DFT results

r2SCAN run on Mg₃HfZr₅ [Cm] finished: V/N = 23 Å^3/atom
r2SCAN run on zincblende beryllium telluride finished: V/N = 23 Å^3/atom
r2SCAN run on LaMn2Al2C [P4/mmm] (remark: doubtful: the run may have ended in a false, metastable or unconverged electronic or spin state) finished: V/N = 15 Å^3/atom
SevenNet-l3i5 (machine-learned potential) run on SrRhO₆I [P312] finished: V/N = 15 Å^3/atom
r2SCAN run on Ti₃Ru₄Pt [Pmmm] finished: V/N = 14 Å^3/atom
PBEsol run on Sn₂CuIn [P4/mmm] finished: V/N = 22 Å^3/atom
PET-MAD-S 1.6+D3(BJ) (machine-learned potential) run on WSTe [P-3m1], biaxially strained by +2.4% in the (0001) plane finished: V/N = 22 Å^3/atom
PET-OMAD-S (machine-learned potential) run on rock-salt YN [Fm-3m], +1.5% uniaxial strain along [001] finished: V/N = 14 Å^3/atom [measured: unstrained YN (Fm-3m): volume 14.65 Å³/atom (diffraction)]